rhombohedral RuAu4 (R-3m, no. 166), biaxially strained by +1.5% in the (0001) plane, cell otherwise fixed | PBE | total magnetic moment per atom: 0.24 Bohr magnetons per atom
orthorhombic YCr5Fe7 (Imm2, no. 44), (001) biaxial strain, ε = +2% | rSCAN (remark: doubtful) | total magnetic moment per atom: 0.74 Bohr magnetons per atom
rhombohedral NaNbN2 (R-3m, no. 166), (0001) biaxial strain, ε = +3% | SCAN | atomic volume: 12.6 Å^3/atom
tetragonal protactinium tetrabromide (I41/amd, no. 141) | PBEsol | atomic volume: 30.4 Å^3/atom; vs measured: volume = 30.98 Å³/atom (diffraction)
trigonal Ge2Ga2Te5 (P-3m1, no. 164), biaxially strained by +2.4% in the (0001) plane, cell otherwise fixed | rVV10 (remark: doubtful: the k-mesh, or the interpolation on it, may be too coarse) | N(E) within ~0.2 eV of EF: 0.453 states/eV per atom
rhombohedral Ti8C5 (R-3m, no. 166) | PBE | length of lattice vector a: 6.134 Å | c lattice constant: 14.88 Å | density: 4.553 g/cm3 | nearest-neighbor distance averaged over all atoms: 2.116 Å | minimum distance from Ti to its nearest neighbors: 2.105 Å | d_max from Ti to its first coordination shell: 2.166 Å; vs measured: a = 6.115, c = 14.9 Å (trigonal ordered)
orthorhombic ZrTaTi2Si4 (Cmmm, no. 65) | PBEsol | d_max from Ti to its first coordination shell: 2.918 Å
rhombohedral Si2O3H2 (R-3, no. 148), uniaxially strained by +2.4% along [0001], zero transverse strain | r2SCAN+D3(BJ) | calculated E_gap: 6.96 eV
cubic double perovskite cesium silver indium bromide, at 3 gigapascals | PBEsol (remark: without LO-TO splitting) | top zone-centre optical mode: 205 cm^-1
orthorhombic HoMn4Ni8 (Fmm2, no. 42) | PBE | length of lattice vector a: 4.717 Å | b-axis lattice constant: 11.76 Å | c lattice constant: 11.76 Å
cubic diamond (carbon), (111) biaxial strain, ε = -0.75% | PBE | length of lattice vector a: 3.557 Å | density: 3.547 g/cm3 | nearest-neighbor distance averaged over all atoms: 1.537 Å | minimum distance from C to its nearest neighbors: 1.537 Å | d_max from C to its first coordination shell: 1.548 Å | out-of-plane strain ε⊥ for the (111) orientation: 0.082 %; vs measured: unstrained C (diamond, Fd-3m): a = 3.57 Å (experimental reference value), density = 3.52 g/cm³ (300 K)
trigonal CaCdPd5Zn5 (P3m1, no. 156) | WC | N(E) within ~0.4 eV of EF: 0.421 states/eV per atom
monoclinic HfZrSiGeO8 (Cm, no. 8) | PBEsol | calculated E_gap: 3.63 eV
tetragonal SnZnO2 (P4mm, no. 99) | PBE+D3(BJ) (remark: doubtful) | effective mass of electrons: 0.32 m0
cubic AuLiGa (F-43m, no. 216), in the unit cell of AuZnGa | LDA | N(E) within ~0.2 eV of EF: 0.420 states/eV per atom | ⟨vF⟩: 8.937 10⁵ m/s | Voigt–Reuss–Hill shear modulus: 2.02 GPa | VRH Young's modulus: 5.99 GPa | elastic tensor component C11: 76.14 GPa | elastic tensor component C12: 69.54 GPa
Sr4AuInN2 (Amm2), +1.2% uniaxial strain along [100] | PBE | atomic volume: 25.5 Å^3/atom
tetragonal SrMgTi2O6 (P4mm, no. 99) | PBE | calculated E_gap: 2.26 eV
monoclinic MgSn2O3 (P21/m, no. 11), +1.2% [010] uniaxial strain | PBE+D3(BJ) | calculated lowest direct bandgap: 1.271 eV
triclinic Mg2Zn2Si4P3N5 (P1, no. 1), -1% [100] uniaxial strain | PBE | d_max from P to its first coordination shell: 2.418 Å | average Poisson strain: 0.283 %
zinc-blende gallium nitride (F-43m, no. 216), (110) biaxial strain, ε = +1% | PBEsol | effective mass of electrons: 0.15 m0; vs measured: unstrained GaN (zincblende, F-43m): electron mass = 0.15 m_e (band edge)
tetragonal Fe4V4Si7 (I4/mmm, no. 139) | PBE | total magnetic moment per atom: 0.00 Bohr magnetons per atom
InGa5N6 (R3), +1.6% biaxial strain in the (11-20) plane, other dimensions held | HSE06@PBE | calculated lowest direct bandgap: 2.049 eV
orthorhombic K4ZnSb2 (C2221, no. 20) | PET-OMat-S (machine-learned potential) | ΔEf: -0.43 eV/atom
trigonal LiTi3Se6 (P-3m1, no. 164), (0001) biaxial strain, ε = +1.2% | PBE+D3(BJ) | out-of-plane strain ε⊥ for the (0001) orientation: -0.602 %